Calculated properties

optB86b-vdW gives Sn4Ge6S2Te5Se3 in Pm, no. 6 an average volume per atom of 26.7 Å³/atom.

HISS predicts that Ta5B2Ge in Fmmm has a D(E) averaged from about 0.4 eV below to about 0.4 eV above E_F of 0.231 states/eV per atom.

hybrid DFT (HSE06) predicts that neutral interstitial H (H_i) in FeSeS in P213, no. 198 (24-atom cell, μ_i = μ_i(pure element)) (remark: doubtful: it includes the strain energy of another functional's geometry) has a formation energy E_f of 2.50 eV.

DFT-PBEsol gives Zr2Ni2Si3 in P21/m a D(E) averaged from about 0.4 eV below to about 0.4 eV above E_F of 0.465 states/eV per atom.

DFT-PBEsol predicts that a neutral Hf monovacancy (V_Hf) in Hf3PdNiAuAl3 in P3, no. 143 (27-atom cell, μ_i = μ_i(pure element)) has a formation energy E_f of 2.86 eV.

r2SCAN+rVV10 predicts that a (10-10)-oriented surface of Co3PtNi3 in P63/m, no. 176 (11.5 Å thick layer) has a surface energy σ of 2.70 J/m².

hybrid DFT (HSE06) gives Ag-site Ru (Ru_Ag) in AgNCO in P21/m, no. 11 (1 of 8 replaced) (remark: doubtful: it includes the strain energy of another functional's geometry) a ΔE_sub of 2.08 eV.

r2SCAN+D3(BJ)-ATM predicts that LaZrTe3 in C2/m, no. 12 has a D(E) averaged from about 0.4 eV below to about 0.4 eV above E_F of 0.524 states/eV per atom.

DFT (r2SCAN) predicts that a neutral N vacancy in TaNbN2 in P-3m1 (36-atom cell) has a D(E) averaged from about 0.4 eV below to about 0.4 eV above E_F of 0.361 states/eV per atom.

HSE12 gives S-site Te (Te_S) (4-fold site) in silver aluminum sulfide in P3m1, no. 156 (doped with 5.56% tellurium) a calculated largest spacing between adjacent energy levels near the Fermi level of 2.692 eV and a calculated ε(lowest unoccupied) − ε(highest occupied) of 2.692 eV. As measured, undoped AgAlS2 (I-42d) has a band gap of 3.13 eV (single crystal, room-temperature gap).

hybrid DFT (HSE06) predicts that a (10-10)-oriented surface of ScAg2InO4 in P-3m1, no. 164 (8.4 Å thick layer) has a surface energy σ of 0.72 J/m².

LAK predicts that Ga substituting for Ag (site 2 of 2) in 4H-Ag in P63/mmc (25% Ga) has a D(E) averaged from about 0.4 eV below to about 0.4 eV above E_F of 0.268 states/eV per atom.